Computed values

crystal, symmetry, system, theory, remark, mean atomic volume [A^3/atom], observed
Al3PAs2, I-4m2, -, DFT-r2SCAN, -, 22.1, -
PbSiGe₆, "Amm2, No. 38", "ε_[010] = +1.6%, uniaxial", DFT-PBE, -, 25.8, -
Pb₃Zr₂TiO₉, "Pm, No. 6", +2% (001) biaxial strain, SevenNet-0+D3(BJ) (machine-learned potential), doubtful, 14.6, -
Pd₂Co₂GeSi₃, "Pm, No. 6", -, PET-OMat-S (machine-learned potential), -, 13.8, -
Sn2OF5, C2/m, -, DFT-PBEsol, -, 14.4, "volume = 14.19 Å³/atom (293 K, diffraction)"
B1 AgCl, -, initial structure: rock salt, DFT-r2SCAN, -, 21.3, volume = 21.33 Å³/atom (diffraction)
AlB₂, "P6/mmm, No. 191", +0.75% (10-10) biaxial strain, WC, -, 8.8, -
ordered W₀.₈Mo₀.₂, "R-3m, No. 166", -1% (0001) biaxial strain, DFT-PBEsol, -, 15.4, -
NaNi₂F₆, "P4₂nm, No. 102", -, PBE+U, -, 12.1, -
NbSi₂, "P6/mmm, No. 191", -, PBE+rVV10L, -, 14.9, NbSi2 (P6222): volume = 14.60 Å³/atom (diffraction)
Pt₂PdIrSi₄, "Pm, No. 6", -, DFT-PBE, -, 15.1, -
Sc2NbCo5B2, P4/mbm, -, DFT-PBE, -, 11.8, -
AuInSTe, "R3m, No. 160", -, PET-OMAD-S (machine-learned potential), -, 27.5, -
KLaHf₂O₆, "Amm2, No. 38", initial symmetry: Cm (No. 8), MACE-MPA-0 (machine-learned potential), -, 14.1, -
ordered MgS₀.₅Se₀.₅, "P3m1, No. 156", at p = 4 GPa, PET-OMat-S (machine-learned potential), -, 23.2, -
CsZnCoF₆, "Imma, No. 74", -, PBE+U, -, 16.2, -
RbKCd₂F₆, "P4/mmm, No. 123", -, SevenNet-l3i5 (machine-learned potential), -, 18.0, -
CuAuO₂, "R-3m, No. 166", at p = 4 GPa, DFT-PBE, -, 11.9, -
ordered Mg₀.₅Zn₀.₅O, "P3m1, No. 156", -, MACE-MPA-0 (machine-learned potential), -, 12.3, -
La₃Pt₂, "R-3, No. 148", -, PET-OMat-S (machine-learned potential), -, 28.2, -
AgSe, C2/c, -, DFT-PBEsol, -, 21.3, -
Cs₂NaAlCl₆, "Fm-3m, No. 225", -, DFT-PBEsol, -, 26.6, -
Li₂AuGe, "F-43m, No. 216", at p = 1.5 GPa, DFT-PBEsol, -, 14.2, Li2AuGe (F-43m) at ambient pressure: volume = 14.68 Å³/atom (diffraction)
Ru2MoSi6, I4/mmm, -, DFT-r2SCAN, -, 13.1, -